Compound; Space group; Case; Method; Remark; Result; experiment
hexagonal NaCuGa2O4; P-6m2, hexagonal; -; mBEEF; -; atomic volume 11.7 A^3/atom; -
triclinic AlIn3N2PAs; P1, triclinic; -3% axial strain in the [001] direction; r2SCAN; without LO-TO splitting; top zone-centre optical mode 672 1/cm; -
tetragonal ScCuMnGe2; I-4m2, tetragonal; -; r2SCAN; -; "density of states N(E) averaged over approximately EF ± 0.2 eV 0.423 states/eV per atom; spin polarisation in the vicinity of the Fermi level -35.25 %; Hill shear modulus 44.12 GPa; Hill Young's modulus EH 115.5 GPa; single-crystal elastic constant C11 155.9 GPa; single-crystal elastic constant C12 60.14 GPa"; -
orthorhombic NbSi4C2Ge3; Imm2, orthorhombic; -; PBEsol; -; density of states N(E) averaged over approximately EF ± 0.2 eV 0.446 states/eV per atom; -
tetragonal RuPb2; I4/mcm, tetragonal; at 3 GPa; r2SCAN; -; density of states N(E) averaged over approximately EF ± 0.2 eV 0.774 states/eV per atom; -
trigonal ZrVInC; P-3m1, trigonal; -; PET-OMAD-S (machine-learned potential); -; lowest q = 0 optical phonon frequency ν_opt (minus sign if imaginary) 64.11 1/cm; -
MgGeP2; I-42d; -; r2SCAN; without LO-TO splitting; top zone-centre optical mode 389 1/cm; -
monoclinic MoNiSi2; Cm, monoclinic; -; RPA@r2SCAN; -; formation enthalpy -0.20 eV atom⁻¹; -
monoclinic La3Y3Bi3Te2Se; Cm, monoclinic; at 2 GPa; HISS; -; calculated electronic band gap 0.00 eV; -
rhombohedral CsClBr6; R-3m, rhombohedral; -; PBEsol; -; "transverse acoustic velocity vT in polycrystalline form 0.965 km s⁻¹; elastic Debye temperature θD 97.59 K"; -
orthorhombic Al3BP3As; Pmm2, orthorhombic; -; PBEsol; -; compression modulus 93 GPa; -
monoclinic Sr2ZnPbS4; P2/m, monoclinic; -; r2SCAN; without LO-TO splitting; top zone-centre optical mode 291 1/cm; -
WZ indium monoarsenide; -; +1% axial strain in the [11-20] direction; r2SCAN+D3(BJ)-ATM+SOC; -; atomic volume 28.3 A^3/atom; unstrained InAs (F-43m): volume 27.79 Å³/atom (diffraction)
monoclinic Cd3NCl2I; Pm, monoclinic; -; r2SCAN; doubtful: it includes the strain energy of another functional's geometry; formation enthalpy -0.60 eV atom⁻¹; -
orthorhombic Cr5Pt; Cmmm, orthorhombic; -; PBEsol; doubtful; magnetic moment per atom 0.51 Bohr magnetons per atom; -
rhombohedral InGa3BBi5; R3m, rhombohedral; -; BLYP; -; calculated electronic band gap 0.00 eV; -
orthorhombic CrRh2; Immm, orthorhombic; -; r2SCAN+rVV10; "not the ground state; doubtful: a missing or small moment may come from starting with too little spin, or none"; density of states N(E) averaged over approximately EF ± 0.2 eV 1.195 states/eV per atom; -
trigonal HfZr2S3Se3; P3m1, trigonal; -; GW (G₀W₀@PBEsol); -; calculated electronic band gap 1.40 eV; -
rhombohedral CuNiGe4; R-3m, rhombohedral; -; AM05; -; density of states N(E) averaged over approximately EF ± 0.2 eV 0.353 states/eV per atom; -
BaAu2GaGe; I-4m2; -2.25% biaxial strain in the (110) plane, other dimensions held; r2SCAN; -; lowest q = 0 optical phonon frequency ν_opt (minus sign if imaginary) 57.24 1/cm; -
trigonal Al3P2Sb; P3m1, trigonal; -1.6% axial strain in the [11-20] direction; HSE06; -; calculated smallest valence-to-conduction band gap at the same k-point 1.373 eV; -
Cu7Ga; Fm-3m; on the lattice of Cu7Si; r2SCAN; -; "mean nearest-neighbour (NN) spacing 2.534 Å; ⟨dNN⟩ (Ga site, 12-fold coordination) 2.534 Å"; -
TaTi3C2N2; I4/mmm; -; rev-vdW-DF2; -; formation enthalpy -1.39 eV atom⁻¹; -
hexagonal NbAuAl; P63/mmc, hexagonal; -; HSE06; -; compression modulus 172 GPa; -